Formula, Space group, Case, Functional, Remark, Result, experimental value
zircon-type HfSiO₄, -, "+1.5% [001] uniaxial strain, lateral dimensions fixed", r2SCAN meta-GGA, -, energy difference ΔE with respect to the unstrained lattice 3.652 meV/atom; uniaxial stress σ (positive in tension) 7.103 GPa, -
K₂NaAuO, P4/mmm, -, vdW-DF3-opt2, doubtful; without LO-TO splitting, top zone-centre optical mode 396 cm^-1, -
WPtCuZn, F-43m, -, HSE06 hybrid DFT, doubtful: the cell is unstable against strain in DFT, B0 215 GPa, -
ordered Mg₀.₄Cd₀.₂Zn₀.₄Se, R3m, "(0001) biaxial strain, ε∥ = +1.5%, ε⊥ = 0", DD-r²SCANH, -, calculated bandgap energy 2.7 eV, -
full-Heusler Co₂FeSi, -, biaxially strained by +1.5% in the (001) plane, WC, -, total magnetic moment per atom 1.3 μB/atom, "unstrained Co2FeSi (L2_1, Fm-3m): saturation moment per atom = 1.5 μB (5 K, bulk, prepared at 1000 C)"
KSrRhF₆, P312, -, r²SCAN+SOC, -, mean atomic volume 17 Å³/atom, -
ZrSe₂Cl₂, C2/m, -, r²SCAN+D3(BJ), -, conduction-band effective mass 0.49 m₀, -
ZrNi₂Sn, P6₃/mmc, -, DFT-LDA, -, mean density of states in a window of roughly ±0.2 eV centred on EF 0.683 states/eV per atom, -
Mn2CoZn, P4mm, -, DFT-LDA, -, total magnetic moment per atom 1.6 μB/atom, -
ordered Sn₀.₂₅Si₀.₇₅, Cmcm, biaxially strained by -0.75% in the (100) plane, DFT (PBEsol), -, mean density of states in a window of roughly ±0.2 eV centred on EF 0.199 states/eV per atom; average in-plane stress (σxx + σyy)/2 (tensile > 0) -0.874 GPa, -
Nd3BaN, Pm-3m, -, DFT (PBEsol), -, mean density of states in a window of roughly ±0.2 eV centred on EF 4.531 states/eV per atom; near-EF spin polarization 73.51 %; largest on-site spin moment 3.222 μ_B, -
ordered GaP₀.₂₅As₀.₂₅Sb₀.₅, Pmm2, -, r2SCAN meta-GGA, -, formation enthalpy -0.3 eV per atom, -
HfS₂, C2/m, -, r2SCAN meta-GGA, -, average nearest-neighbor distance around Hf (CN = 6) 2.540 angstrom, -
BaScGa, P4/nmm, -, DFT (PBEsol), -, mean density of states in a window of roughly ±0.2 eV centred on EF 0.585 states/eV per atom; G_Hill 17.77 GPa; aggregate Young's modulus Y (VRH) 45.62 GPa; C11 64.89 GPa; C12 11.68 GPa; C13 26.85 GPa, -
Cu₄ZnSn, F4̄3m, -, PET-MAD-S 1.6 (machine-learned potential), without LO-TO splitting, top zone-centre optical mode 335 cm^-1, -
TiMoAlN, P6̄m2, -, DFT (PBEsol), -, min. optical phonon freq. at Γ (imag. as negative) 80.50 cm^-1; phonon-limited basal-plane resistivity at room temperature 34.56 μΩ cm; phonon-limited resistivity along the c axis at room temperature 186.5 μΩ cm; dimensionless electron–phonon coupling λel-ph 0.648; electronic mean free path ℓ at room temperature 3.440 nm, -
Ta₂Ru₂IrCo₃, C2/m, -, DFT (PBEsol), -, Debye characteristic temperature from elastic data 443.2 K, -
ordered BaGaTa₀.₅Nb₀.₅O₅, P1̄, biaxially strained by -1.2% in the (001) plane, DFT (PBEsol), -, static dielectric constant κ 31, -
Ag2Ga3Al3, R32, -, DFT (PBEsol), without LO-TO splitting, top zone-centre optical mode 338 cm^-1, -
RhAl₃, P6₃/mmc, with the lattice vectors of CoAl₃, HSE06 hybrid DFT, -, calculated bandgap energy 0.0 eV, -
ordered AlAs₀.₂₅P₀.₇₅, Pmm2, -, r2SCAN meta-GGA, -, formation enthalpy -0.7 eV per atom, -
NiMn, R3̄m, -, DFT-LDA, -, mean atomic volume 10 Å³/atom, NiMn (P4/mmm): volume = 11.89 Å³/atom (diffraction)
ordered Ga₀.₇₅Al₀.₂₅P₀.₅Sb₀.₅, Cmm2, "+4.5% [001] uniaxial strain, lateral dimensions fixed", HSE06 hybrid DFT, -, calculated bandgap energy 0.8 eV, -
Cs₂TlInBr₄, P2/m, -, r2SCAN meta-GGA, -, mean atomic volume 43 Å³/atom, -